Computed values

## In₇As₅S₃ [Cm]
G0W0 with spin-orbit coupling results
calculated energy gap: 0.96 eV

## cubic SrGeO₃
HSE06 results
calculated energy gap: 2.01 eV
measured: band gap = 2.7 eV (cubic perovskite)

## LiBePS4 [I-4]
HSE06 results
calculated energy gap: 3.85 eV

## TlAgBi₂SnSe₂S₃ [R3m]
HSE06 results
calculated energy gap: 0.53 eV

## Li6Zn2In4Ga8Se12S5 [P3m1], start: r²SCAN
GW (G0W0 from r²SCAN) results
calculated energy gap: 1.85 eV

## Li₂MgSi₄Se₂S₂ [P3̄m1]
HSE06 results
calculated energy gap: 1.46 eV

## Cs₄Ge₃Si [P4̄3n]
HSE06 results
calculated energy gap: 1.97 eV

## Na₄SnP₆O₁₈ [P1]
r²SCAN+rVV10 results
calculated energy gap: 4.81 eV

## La₃Ga₂AlCr₂O₁₂ [I4̄2d]
HSE06 results
calculated energy gap: 4.55 eV

## Na3Ca3Mg3Sb2PTe3 [P31m]
r²SCAN results
calculated energy gap: 2.07 eV

## MoBS₃ [P3̄m1]
DD-r²SCANH with spin-orbit coupling results
calculated energy gap: 1.64 eV

## NaPb2LaSnSe5 [Cm]
r²SCAN results
calculated energy gap: 1.25 eV

## LiMg₄Au₃Al₄O₁₂ [C2/m]
HSE06 results
calculated energy gap: 2.24 eV

## HgCdS2 [I-42d]
HSE06 results
calculated energy gap: 1.25 eV

## AgAuSiSe₃ [Cc]
r²SCAN+rVV10 results
calculated energy gap: 1.64 eV

## MoO₃ [P31m]
an optimally tuned hybrid with spin-orbit coupling results
calculated energy gap: 3.75 eV
measured: MoO3 (orthorhombic alpha-MoO3, Pnma): band gap = 3.2 eV

## As₂SeS₂ [P2₁/c]
HSE06 results
calculated energy gap: 2.47 eV
measured: As2SeS2 (amorphous): optical gap = 1.79 eV (298 K, glass; edge at 15% transmission, 0.178 cm thick (absorption about 8 cm-1), optical transmission)

## BiOF [Pbcm]
HSE06 results
calculated energy gap: 4.40 eV
measured: BiOF (P4/nmm): band gap = 3.4 eV

## AgSbTe₂ [P4̄2₁m]
HSE06 results
remark: without spin-orbit coupling
calculated energy gap: 0.27 eV
measured: AgSbTe2 (alloy, Fm-3m): band gap = 0.3 eV (optical reflectance)

## K3OI [Pm-3m]
r²SCAN results
calculated energy gap: 1.59 eV

## Sr2Te7O16 [P1]
HSE06 results
calculated energy gap: 4.14 eV

## In₄Sn₂RuSi₂O₉ [I4/mmm]
r²SCANh results
calculated energy gap: 2.01 eV

## W₂SeS₃ [P6̄m2]
HSE06+D3 results
calculated energy gap: 1.28 eV

## Sc₂TaCo₃ [Cmmm]
r²SCAN results
calculated energy gap: 0.00 eV